compound, space group, system, functional, remark, result, lab value
YTaO4, Pmn21, -, PBEsol, -, lowest ω_opt(Γ) (< 0 if imaginary) 19.00 cm⁻¹, -
rock-salt stannous telluride, No. 225, -, vdW-DF-cx, doubtful: the cell's symmetry or starting geometry may have kept it from a lower structure, isotropic shear modulus μ (Hill approximation) 27.22 GPa; polycrystalline Young's modulus (Hill) 67.14 GPa; Poisson's ratio (Voigt–Reuss–Hill average) 0.233; longitudinal wave speed c_L in a polycrystal 3.512 km/s; shear sound speed (polycrystalline) 2.071 km/s; elastic Debye temperature θ_D 214.7 K, "shear modulus = 20.8 GPa (isotropic average of measured elastic constants), Young's modulus = 51.2 GPa (ultrasonic pulse echo), Poisson's ratio = 0.3 (ultrasonic pulse echo), longitudinal speed of sound = 3250 m/s, or 3.25 km/s (ultrasonic pulse echo), transverse speed of sound = 1838 m/s, Debye temperature = 132 K (cubic)"
Pd-Pt compound PdPt2, No. 194, -, EAM (force field), -, volume 15.4 Å^3/atom, -
orthorhombic nickel monogermanide, -, (001) in-plane biaxial strain of +2%, PBEsol, -, a-axis lattice constant 5.427 Å; cell length b 3.508 Å; cell parameter along the c axis 5.603 Å; D_calc 8.178 g/cm³; mean distance to the closest neighbouring atom 2.337 Å; distance from nickel to the closest atom in its first coordination shell 2.337 Å, "NiGe (Pnma): a = 5.4, b = 3.45, c = 5.85 Å (powder, X-ray diffraction, on the paper's own axes)"
InSbI6, No. 146, -, HSE06@PBE, -, computed smallest valence-to-conduction band gap at the same k-point 2.292 eV, -
hafnium zirconium nitride (Hf4Zr3N7), No. 166, shear strain of +1.5% between the [0001] and [1-100] directions, r²SCAN, -, mean distance to the closest neighbouring atom 2.243 Å; distance from hafnium to the closest atom in its first coordination shell 2.212 Å; longest Hf bond length in the first coordination shell 2.295 Å, -
ordered Mg0.4Zn0.6Se, No. 160, -, AM05, -, lowest ω_opt(Γ) (< 0 if imaginary) 27.26 cm⁻¹, -
lanthanum ruthenium platinum boride (La2Ru3Pt3B4), No. 191, (10-10) in-plane biaxial strain of -3%, PBEsol, -, cell parameter along the c axis 5.703 Å; D_calc 12.54 g/cm³; mean distance to the closest neighbouring atom 2.265 Å; distance from lanthanum to the closest atom in its first coordination shell 2.776 Å; longest La bond length in the first coordination shell 3.428 Å; ε_zz (z normal to the (10-10) plane) 3.190 %, -
PtNbS2Se2, No. 44, -, PBE, -, volume 21.7 Å^3/atom, -
ReO3-type tungstia, -, (110) in-plane biaxial strain of +1.6%, PET-OMat-S (machine-learned potential), -, volume 14.6 Å^3/atom, unstrained WO3 (P21/c): volume = 13.22 Å³/atom (diffraction)
boron nitride (BN), No. 42, +2.4% [100] uniaxial strain, r²SCAN+rVV10, -, volume 9.0 Å^3/atom, unstrained BN (F-43m): volume = 5.91 Å³/atom (diffraction)
scandium gallium aluminum nitride (ScGaAl2N4), No. 111, -, PBEsol, -, volume 11.6 Å^3/atom, -
ordered Hf0.5Zr0.5S2, -, nanosheet, HSE06, -, E_vac − E_CBM 5.00 eV, -
barium telluride (Ba2Te3), No. 109, -, PBE, -, D_calc 5.483 g/cm³; mean distance to the closest neighbouring atom 3.196 Å; a-axis lattice constant 6.613 Å; cell parameter along the c axis 18.21 Å; average distance from the Te site to its first coordination shell 3.328 Å, -
W-Al compound WAl, No. 74, -, PBEsol, -, D_calc 11.54 g/cm³; mean distance to the closest neighbouring atom 2.658 Å; a-axis lattice constant 3.394 Å; cell length b 4.287 Å; cell parameter along the c axis 8.337 Å; W-site bond length averaged over the 12 nearest neighbours 2.804 Å, -
PbZn4S5, I-4m2, -, r²SCAN, -, conduction-band effective mass 0.80 m₀, -